Computed values

Within DFT (PBE), the (010) orthorhombic MnFe3 surface [Cmmm, no. 65] (thickness t = 4.0 Å) (remark: doubtful) is found to have a net magnetic moment μ of 1.64 Bohr magnetons per atom.

O_i^0 in cubic ordered K0.5Li0.5Ti2O4 [F-43m, no. 216] (28-atom supercell, referenced to the pure elements) was studied in DFT (PBE), where its E_f equals -3.44 eV.

Within hybrid DFT (HSE06), a sheet of BiSbSe3 [R3m] (1 layer) is found to have a computed Eg^dir of 1.494 eV.

Within DFT (PBE), hexagonal SrBe3O4 [P-62c, no. 190] is found to have a lattice constant a of 4.627 Å and a cell parameter along the c axis of 8.996 Å. Measurements on it find a = 4.596, c = 8.93 Å (diffraction).

rhombohedral YAlO3 (yttrium monoaluminate) [R32, no. 155] was studied in SevenNet-l3i5 (machine-learned potential), where its elastic constant C44 equals 67.39 GPa and its Poisson's ratio (Voigt–Reuss–Hill average) equals 0.310.

The (100) surface of Au5Ag [C2/m] (14.3 Å film) was studied in DFT (PBE), where its nearest-neighbor distance averaged over all atoms equals 2.911 Å, its film thickness measured between the outermost atomic centers equals 11.97 Å and its smallest interatomic separation equals 2.900 Å.

Within DFT-LDA, the (0001) surface of delta-Al3Ni2 [P-3m1] (4.9 Å film) is found to have a computed bandgap of 0.00 eV.

rhombohedral MnZrO3 [R3c, no. 161] was studied in DFT (PBEsol) (remark: not the ground state; doubtful), where its harmonic average of the effective mass of holes over crystal directions equals 2.553 m₀.

Within DFT (PBEsol), the (10-10) rhombohedral ordered Ga0.5Al0.5 surface [R-3m, no. 166] (thickness t = 10.0 Å) is found to have a nearest-neighbor distance averaged over all atoms of 2.775 Å, a film thickness measured between the outermost atomic centers of 8.822 Å and a smallest interatomic separation of 2.738 Å.

The (110) surface of B2 TiRu [Pm-3m] (8.6 Å film) was studied in DFT (PBEsol), where its WF equals 4.67 eV.

Within DFT (PBE), the (110) Heusler TiFe2Sn surface [Fm-3m, no. 225] (thickness t = 8.4 Å) (remark: doubtful) is found to have an electronic DOS in a window of about ±0.2 eV centered on the Fermi energy of 1.075 states/eV per atom.

V_Ru^0 in orthorhombic Ru2CoAl3 [Cmmm, no. 65] (24-atom supercell, referenced to the pure elements) was studied in DFT (PBE) (remark: doubtful: it includes the strain energy of another functional's geometry), where its E_f equals 1.44 eV.